* fluorcaphite (SrCa4P3O12F), 600 K: r2SCAN meta-GGA a-axis lattice thermal conductivity 1.1 W m-1 K-1, κ_lat (b axis) 1.1 W m-1 K-1, lattice thermal conductivity along [001] 1.1 W m-1 K-1
* orthorhombic Sr5P4 (Cmce), 600 K: r2SCAN+rVV10 median heat-carrier MFP 16 nm, v_median of heat-carrying phonons 2.6 km/s, median heat-carrier lifetime 6.0 ps
* AgIn5Se8 (P-42m), at 300 K: r2SCAN+rVV10 lattice contribution to the thermal conductivity 1.9 W m-1 K-1, lattice thermal conductivity κ_pure of isotopically pure material 1.9 W m-1 K-1, lattice thermal conductivity including grain-boundary scattering (100 nm grains) 1.3 W m-1 K-1, phononic thermal diffusivity 1.3 mm²/s, volumetric heat capacity at constant volume 1.41 MJ/(m³ K), heat-capacity-weighted anharmonic linewidth-to-frequency ratio in percent 1.9
* orthorhombic AlSrH5 (Pbcm), 600 K: r2SCAN meta-GGA phonon frequency below which 50% of the heat is carried 63 cm⁻¹, phonon frequency below which 90% of the heat is carried 530 cm⁻¹
* Y2FeO5 (Pnma), at 600 K: r2SCAN+U upper cut-off frequency enclosing 50% of the integrated spectral thermal conductivity κ(ω) for 100 nm grains 75 cm⁻¹, upper cut-off frequency enclosing 90% of the integrated spectral thermal conductivity κ(ω) for 100 nm grains 261 cm⁻¹
* cubic PtK2 (Fm-3m): r2SCAN + SOC (remark: The undoped crystal's own electrons and holes change the coefficient by 10 μV/K or more up to 10¹⁸ per cm³ at 600 K and up to 10²⁰ at 900 K, and the second set's often at heavier doping and lower temperature too. Those values, of which some even have their sign reversed, hang on the gap, and on giving electrons and holes the same relaxation time. HSE06 gives these bands a gap of 1.79 eV; The holes are so heavy that they may hop rather than move in bands, which the calculation assumes) n_i(900 K) 1.2e+18 cm^-3
* paratellurite (TeO2): HSE06 hybrid DFT ε_∞ 4.73, RI 2.17, n_max − n_min 0.129, reflectance in the transparent region below the gap 0.137, electronic contribution to the polarizability 5.98 Å³ per formula unit [measured: electronic permittivity 5.38 (alpha, tetragonal paratellurite, single crystal, along c, 300 K, FT-IR reflectance), refractive index 2.26 (at 633 nm), size of the birefringence 0.16 (paratellurite, single crystal, at 589 nm)]
* orthorhombic Sn7La3 (Cmmm): PBEsol + SOC superconducting Tc (mu* = 0.10) 2.7 K, superconducting Tc (mu* = 0.16) 1.2 K
* BaTe3 (P-421m): HSE06 hybrid DFT ε_∞ 10.4, RI 3.23, n_max − n_min 0.248, reflectance in the transparent region below the gap 0.278, electronic contribution to the polarizability 25.4 Å³ per formula unit
* PbV2O6 (C2/m), at 300 K: r2SCAN+rVV10 upper cut-off frequency enclosing 50% of the integrated spectral thermal conductivity κ(ω) for 100 nm grains 105 cm⁻¹, upper cut-off frequency enclosing 90% of the integrated spectral thermal conductivity κ(ω) for 100 nm grains 591 cm⁻¹
* 1T-HfSe2 (P-3m1): HSE06 + SOC Seebeck coefficient α at 600 K without doping 13 μV/K, Seebeck coefficient α at 900 K without doping -26 μV/K
* monoclinic BiKP2Se6 (P21): r2SCAN meta-GGA (remark: signs depend on the cell's orientation) d22 coefficient for second-harmonic generation 70.9 pm/V, d16 coefficient for second-harmonic generation 7.52 pm/V, d14 coefficient for second-harmonic generation -5.49 pm/V, d23 coefficient for second-harmonic generation -4.33 pm/V